Calculated properties

copper(I) chloride (CuCl) [I4_1/a, #88] by HSE06 -> calculated least direct gap 3.28 eV [experiment: CuCl (F-43m): band gap = 3.35 eV]
beta-InSe [P63/mmc] by HSE06 -> calculated least direct gap 1.08 eV [experiment: band gap = 1.34 eV (single crystal, 17 K, optical absorption edge)]
cesium copper cadmium selenide CsCuCdSe2 [I-4m2, #119] by HSE06 -> calculated least direct gap 2.04 eV
ordered In0.75Ga0.25P [Pm, #6] by HSE06 -> calculated least direct gap 1.45 eV, density 4.60 g/cm³, energy above competing phases 26 meV/atom [experiment: In0.75Ga0.25P (P63mc): band gap = 1.6 eV (nanostructure, 10 K, photoluminescence assigned to band-to-band emission)]